Compound; Space group; Case; Theory; Remark; Calculated bandgap [eV]; expt.
W3Al2V; P4/mmm, #123; -; r2SCAN+SOC; -; 0.00; -
CdAg2SiSTe3; Cm, #8; -; B3LYP; -; 1.23; -
4H-Ge; -; -; GW (G0W0@HSE06); -; 0.79; -
ZnRhTi2; Fm-3m, #225; -; r2SCAN meta-GGA; -; 0.00; -
LiGaSe2; P-4m2; -; r2SCAN+D3(BJ); -; 1.85; LiGaSe2 (Pna21): band gap = 3.66 eV (at 80 K, from the optical absorption edge, on a single crystal)
AgCuBaGeS3Se; P1, #1; lattice fixed to that of SrCuAgGeS3Se; DFT (PBEsol); -; 0.57; -
Cu2InBSe4; I-4; -; TASK; -; 1.39; -
CdI2-type HfS2; -; +1% [1-100] uniaxial strain; r2SCAN+D3(BJ); -; 1.36; HfS2 (P-3m1): band gap = 1.96 eV (n-type)
NbNaTe2; P-6m2, #187; -; SCAN0; -; 1.49; -
CrPd4; I4/m; -; DFT-LDA; not the ground state; 0.00; -
CuC2N3; Cmcm, #63; -; HISS; -; 4.40; -
CaB2SiO6; R-3; +1% biaxial strain in the (11-20) plane; HSE06 hybrid DFT; -; 7.83; -
Ca3SrTe2S2; Cmmm, #65; -; r2SCAN+D3(BJ)-ATM; -; 2.22; -
alpha-cristobalite SiO2; -; -1% biaxial strain parallel to (110); BEEF-vdW; -; 5.65; unstrained SiO2 (phase not stated): band gap = 9.0 eV (indirect)
PdMoW2; P4/mmm, #123; -; HSE06 hybrid DFT; -; 0.00; -
cubic AlAs; -; under +1.5% shear between [001] and [110]; r2SCAN meta-GGA; -; 1.74; unstrained AlAs (F-43m): band gap = 2.16 eV (approximate)
HgZnSe2; Cm, #8; +2% [001] uniaxial strain; DFT-LDA; -; 0.00; -
HgHf2Ti; P4/mmm; on the lattice of MgHf2Ti; mBEEF; -; 0.00; -
ScSb; P6_3/mmc, #194; pressurized to 2 GPa; N12; -; 0.00; -
W3Mo5; P4mm; on the lattice of Ta3Mo5; HSE06 hybrid DFT; -; 0.00; -
In2GeTe; I-42d, #122; +1.6% biaxial strain parallel to (001); HSE06 hybrid DFT; -; 0.32; -
Al4NiRu3; Pmmm, #47; -; DFT (PBEsol); -; 0.00; -
Fe3CoMn2; P4/mmm; at 2.5 GPa; DFT (PBEsol); doubtful; 0.00; -
Ga3In2P4Sb; Cm, #8; -; evGW0@r2SCAN; -; 1.48; -